{"formula": "ordered In0.5Ga0.5N", "sg": "P3m1", "case": "ε_biax = +2.4% in the (0001) plane", "xc": "DFT-PBEsol", "average volume per atom [Å^3/atom]": 13.8}
{"formula": "CuK2Br4", "sg": "P4/mmm", "xc": "DFT (LDA)", "average volume per atom [Å^3/atom]": 29.2}
{"formula": "L12 LuAl3", "sg": "Pm-3m", "xc": "DFT-PBEsol", "average volume per atom [Å^3/atom]": 17.8}
{"formula": "TiMo", "sg": "Cmme", "xc": "DFT (r2SCAN)", "average volume per atom [Å^3/atom]": 16.3}
{"formula": "BaRh2P2", "sg": "I4/mmm", "xc": "DFT-PBEsol", "average volume per atom [Å^3/atom]": 19.2}
{"formula": "Ga2InN3", "sg": "P3m1", "xc": "DFT-PBEsol", "average volume per atom [Å^3/atom]": 12.7}
{"formula": "ordered Hf0.25Ti0.75N", "sg": "P4/mmm", "xc": "DFT (r2SCAN)", "average volume per atom [Å^3/atom]": 10.1}
{"formula": "vacancy-ordered double perovskite SnRb2Br6", "xc": "PET-OMat-S (machine-learned potential)", "average volume per atom [Å^3/atom]": 37.3}
{"formula": "rock-salt SrS", "sg": "Fm-3m", "xc": "DFT (r2SCAN)", "average volume per atom [Å^3/atom]": 27.6, "expt.": "volume = 27.14 Å³/atom (diffraction)"}
{"formula": "GaInCu2Te4", "sg": "I-4", "xc": "PET-OMAD-S (machine-learned potential)", "average volume per atom [Å^3/atom]": 28.3}
{"formula": "Ge2Sn", "sg": "I41/amd", "xc": "DFT (r2SCAN)", "average volume per atom [Å^3/atom]": 26.8}
{"formula": "SnAu5", "sg": "R32", "xc": "MACE-MPA-0 (machine-learned potential)", "average volume per atom [Å^3/atom]": 19.0, "expt.": "volume = 17.88 Å³/atom (diffraction)"}
{"formula": "wurtzite CdTe", "sg": "P63mc", "case": "at 6 GPa", "xc": "PET-MAD-S 1.6 (machine-learned potential)", "average volume per atom [Å^3/atom]": 31.2, "expt.": "CdTe (F-43m) at ambient pressure: volume = 34.01 Å³/atom (diffraction)"}
{"formula": "BeSSe4", "sg": "I-4", "xc": "DFT-PBEsol", "average volume per atom [Å^3/atom]": 21.1}
{"formula": "wurtzite BP", "sg": "P6_3mc", "xc": "CHGNet 0.3.0 (machine-learned potential)", "average volume per atom [Å^3/atom]": 11.7, "expt.": "BP (F-43m): volume = 11.68 Å³/atom (diffraction)"}
{"formula": "AlLaSi", "sg": "P-6m2", "xc": "PET-OMAD-S (machine-learned potential)", "average volume per atom [Å^3/atom]": 22.3}
{"formula": "AlBAs2", "sg": "P-4m2", "case": "+1% biaxial strain in the (001) plane", "xc": "PBE+D3(BJ)", "average volume per atom [Å^3/atom]": 18.3}
{"formula": "Al2GaPSb2", "sg": "Cm", "xc": "PET-OMAD-S (machine-learned potential)", "average volume per atom [Å^3/atom]": 25.6}
{"formula": "rock-salt CsF", "sg": "Fm-3m", "xc": "DFT (r2SCAN)", "average volume per atom [Å^3/atom]": 27.2, "expt.": "volume = 27.11 Å³/atom (diffraction)"}
{"formula": "MoNb", "sg": "P4/nmm", "case": "4/4 superlattice", "xc": "MACE-MPA-0 (machine-learned potential)", "average volume per atom [Å^3/atom]": 16.9}
{"formula": "cubic ReO3", "sg": "Pm-3m", "case": "under 5 GPa pressure", "xc": "DFT-PBE", "average volume per atom [Å^3/atom]": 13.0, "expt.": "ReO3 (Pm-3m) at ambient pressure: volume = 13.02 Å³/atom (diffraction)"}
{"formula": "AlSb", "sg": "F-43m", "xc": "DFT (LDA)", "average volume per atom [Å^3/atom]": 28.4, "expt.": "volume = 28.86 Å³/atom (diffraction)"}
{"formula": "MgAl2O4 spinel", "sg": "Fd-3m", "case": "-4.5% biaxial strain in the (001) plane", "xc": "PET-OMAD-S+D3(BJ) (machine-learned potential)", "average volume per atom [Å^3/atom]": 9.0, "expt.": "unstrained MgAl2O4 (Fd-3m): volume = 9.42 Å³/atom (diffraction)"}
{"formula": "ordered Ga0.5Al0.5P", "sg": "P3m1", "xc": "PET-OMat-S+D3(BJ) (machine-learned potential)", "average volume per atom [Å^3/atom]": 20.2}
{"formula": "cubic NbC", "xc": "revPBE", "average volume per atom [Å^3/atom]": 11.3, "expt.": "volume = 11.16 Å³/atom (diffraction)"}
{"formula": "PbCaSe2", "sg": "P4/mmm", "xc": "vdW-DF-C09", "average volume per atom [Å^3/atom]": 27.4}
{"formula": "cubic GaSb", "case": "ε_biax = +1.2% in the (001) plane", "xc": "PET-OMAD-S (machine-learned potential)", "average volume per atom [Å^3/atom]": 28.8}
{"formula": "SnAgAu2", "sg": "P-6m2", "xc": "DFT-PBEsol", "average volume per atom [Å^3/atom]": 21.1}
{"formula": "θ-CuAl2", "case": "under 6 GPa pressure", "xc": "DFT (LDA)", "average volume per atom [Å^3/atom]": 13.3, "expt.": "CuAl2 (I4/mcm) at ambient pressure: volume = 14.96 Å³/atom (diffraction)"}
{"formula": "Ti", "sg": "Fm-3m", "case": "at 4 GPa", "xc": "MEAM (force field)", "average volume per atom [Å^3/atom]": 17.1, "expt.": "Ti (P63/mmc) at ambient pressure: volume = 17.66 Å³/atom (diffraction)"}
{"formula": "CuScS2", "sg": "P3m1", "case": "uniaxially strained by -0.8% along [0001]", "xc": "rev-vdW-DF2", "average volume per atom [Å^3/atom]": 18.1, "expt.": "unstrained CuScS2 (P3m1): volume = 18.40 Å³/atom (diffraction)"}
{"formula": "AuAg", "sg": "P3m1", "xc": "DFT (r2SCAN)", "average volume per atom [Å^3/atom]": 17.4}